DFT results

| formula | space group | case | theory | volume [Å³ per atom] | experiment |
|---|---|---|---|---|---|
| Mo3S4SeTe | Cm | at 4 GPa | rVV10 | 19.0 | - |
| HfTi2C3 | P-3m1 | at 10 GPa | PET-MAD-S 1.6 (machine-learned potential) | 12.5 | - |
| Ti4PdAg | Cmmm | - | DFT-LDA | 15.6 | - |
| HgHf2Ti | P4/mmm | - | HSE | 20.5 | - |
| SnSiO4 | Cmmm | at 15 GPa | GGA-PBEsol | 9.4 | - |
| ScCo3B2 | P6/mmm | +2% uniaxial strain along [11-20] | r²SCAN | 10.1 | unstrained ScCo3B2 (P6/mmm): volume = 10.27 Å³/atom (diffraction) |
| K3La3S3Te2Se | Cm | - | SevenNet-0 (machine-learned potential) | 33.3 | - |
| VWMo2Si8 | Pmmm | - | r²SCAN+SOC | 13.2 | - |
| ScIr2In | Fm-3m | - | PET-OMAD-S (machine-learned potential) | 16.2 | - |
| Ba2Er2O5 | C2/m | +2.25% biaxial strain in the (010) plane | rigid-ion Morse (force field) | 17.4 | - |
| Pt6SnPb5 | R32 | - | PET-MAD-S 1.6 (machine-learned potential) | 22.2 | - |
| magnesium monosulfide | P42/mnm | - | DFT-LDA | 23.2 | MgS (Fm-3m): volume = 17.61 Å³/atom (diffraction) |
| BaSr3SbBr5 | Imm2 | -1.6% biaxial strain in the (010) plane | PET-OMat-S (machine-learned potential) | 37.8 | - |
| Ba2Ga3Si | P6/mmm | -3% biaxial strain in the (11-20) plane | HISS | 26.4 | - |
| ScAlRh2 | Immm | - | HSE | 14.7 | - |
| Hf3TiO8 | C2/m | -2.4% biaxial strain in the (001) plane | vdW-DF | 12.3 | - |
| ScSnIO6 | P312 | -1.2% biaxial strain in the (0001) plane | PET-OMat-S (machine-learned potential) | 14.6 | - |
| Nb2W3C2N3 | P3m1 | - | PET-OMAD-S (machine-learned potential) | 10.5 | - |
| AlInS3 | Cc | - | GGA-PBEsol | 26.6 | - |
| SmBi2O4Br | P4/mmm | - | HSE | 17.8 | volume = 17.56 Å³/atom (diffraction) |
| In2B2As3Sb | Cm | - | HSE | 21.2 | - |
| LaAuO2 | R-3m | at 8 GPa | r²SCAN | 18.1 | - |
| TiAuIn2 | P4/mmm | - | SevenNet-0 (machine-learned potential) | 19.9 | - |
| Mg2ZnO3 | I4/mmm | +0.8% uniaxial strain along [001] | rigid-ion Morse (force field) | 9.4 | - |